## Sc4Zn3AgSn4 (Imm2)
r2SCAN results
calculated band gap: 0.00 eV

## NaAgF6 (R-3), +2% uniaxial strain along [1-100]
PBEsol results
calculated lowest direct band-gap energy E$_{dir}$: 1.670 eV

## trigonal ordered Sc$_{0.25}$In$_{0.25}$Ga$_{0.5}$N (P3m1), 4.5 GPa
r2SCAN results
lattice parameter a: 3.327 angstrom
unit-cell edge length c: 10.77 angstrom
ρ: 5.714 g cm⁻³
mean NN distance: 1.989 angstrom
min. Ga–1NN distance: 1.924 angstrom
distance from gallium to the furthest atom in its first coordination sphere: 2.006 angstrom

## triclinic ZnCd$_{5}$S$_{4}$Te$_{2}$ (P1)
PBEsol results
E$_{form}$: -0.55 eV per atom

## tetragonal MoPd$_{4}$ (I4/m), under biaxial strain of +3% in the (001) plane
r2SCAN results
out-of-plane strain normal to (001): -3.772 %

## orthorhombic Sc$_{3}$Zr (Pmm2)
PBEsol results
E$_{form}$: 0.00 eV per atom

## tetragonal MoTi$_{5}$N$_{6}$ (P4/mmm)
PBEsol results
bulk modulus B$_{0}$: 311 GPa

## rhombohedral NaCd$_{2}$InBr$_{6}$ (R3)
HSE06 results
calculated band gap: 1.78 eV

## wurtzite InSb (P63mc), +3.6% shear strain between [1-100] and [0001]
PBEsol results
ΔE vs. the undeformed cell: 2.238 meV per atom
shear stress τ: 0.581 GPa

## orthorhombic TaPt$_{2}$ (Cmcm), -0.75% uniaxial deformation along [100]
HSE06 results
remark: without LO-TO splitting
ω$_{max}$(Γ): 188 cm⁻¹

## Sr2K2NiO2Se2 (I4/mmm)
AM05 results
electronic DOS in a window of about ±0.2 eV centered on the Fermi energy: 0.564 states/eV per atom
spin polarization near the Fermi level: -75.04 %
highest spin magnetic moment among all atomic sites: 0.801 Bohr magnetons

## Rb3ScCl6 (R-3)
PBEsol results
atomic volume: 32.3 A^3/atom
experiment: Rb3ScCl6 (Fm-3m): volume 30.52 Å³/atom (293 K, diffraction)